Simulation summary

Calculations on infinite-layer CaCuO2 with DFT (PBEsol) (remark: without LO-TO splitting) yield a highest optical phonon frequency at Γ of 603 1/cm. When CaCuO2 (infinite-layer, P4/mmm) is measured, the highest zone-centre phonon is 573 cm⁻¹ (film, 300 K, infrared reflectivity). With DFT (PBEsol), we obtain for La2Co2Al (#71) (remark: without LO-TO splitting) a highest optical phonon frequency at Γ of 320 1/cm. Calculations on Zn2NiCu (P4/mmm) with HSEsol yield a density of states within about 0.2 eV of the Fermi energy of 0.295 states/eV per atom and a mean Fermi speed of 8.055 10⁵ m/s. With r2SCAN meta-GGA, we obtain for ordered CuGa0.5Al0.5Se2 (#121) an effective mass of electrons of 0.11 m_e.